DFT results

| Crystal | Space group | Theory | Remark | Computed VBM–CBM gap [eV] | lab value |
|---|---|---|---|---|---|
| D1a MoNi4 | - | DFT-r2SCAN | - | 0.00 | band gap = 0 eV (metallic, no gap) |
| Y2S3 | Pnma | DFT-HSE06 | - | 1.41 | Y2S3 (monoclinic, P21/m): band gap = 2.58 eV |
| tetragonal Nd4CdS5F4 | No. 129 | DFT-r2SCAN | 4f levels left out | 0.83 | - |
| LiBaAs | P-6m2 | r²SCAN+rVV10 | - | 0.95 | - |
| tetragonal LiCaH3 (lithium calcium hydride) | No. 140 | DFT-r2SCAN | - | 1.99 | - |
| LiZnVO4 | P4122 | DFT-r2SCAN | - | 3.06 | - |
| orthorhombic Ag2HgSnS4 (silver mercury tin sulfide) | No. 31 | DFT-HSE06 | - | 1.03 | band gap = 1.32 eV (wurtzite-stannite) |
| alpha-Zr2N2S | - | DFT-HSE06 | - | 1.43 | Zr2N2S (P63/mmc): optical gap = 2.9 eV (film, nanostructure, 99 nm, ellipsometry) |
| Cs2TeI6 | Fm-3m | DFT-HSE06 | - | 1.77 | optical gap = 1.52 eV (optical) |
| triclinic palladium(II) iodate | No. 2 | DFT-HSE06 | - | 2.84 | - |
| monoclinic Pb5Mg2O12 (lead magnesium oxide) | No. 12 | DFT-HSE06 | - | 1.81 | - |
| trigonal barium metaantimonate | No. 162 | DFT-HSE06 | - | 4.83 | - |